Computed values

crystal; symmetry; system; theory; result; lab value
ordered W0.75Mo0.25; #123; -; CHGNet 0.3.0 (machine-learned potential); "Hill shear modulus 57.66 GPa; Young's modulus (Voigt–Reuss–Hill average) 162.9 GPa; elastic constant C11 393.7 GPa; elastic constant C12 262.8 GPa; elastic constant C13 277.1 GPa; elastic constant C33 365.3 GPa"; -
zinc-blende InP; F-43m; -0.75% uniaxial strain along [001]; GFN1-xTB (tight binding); "E(ε) − E(0) 0.217 meV/atom; uniaxial tensile stress (negative in compression) -0.361 GPa"; -
Ag2SiO3; Cmcm; -; PBEsol; bulk modulus K 73 GPa; -
rhombohedral LAO; #167; pressure: 4.5 GPa; PET-OMAD-S (machine-learned potential); average volume per atom 10.7 Å³/atom; LaAlO3 (R-3c) at ambient pressure: volume 11.05 Å³/atom (diffraction)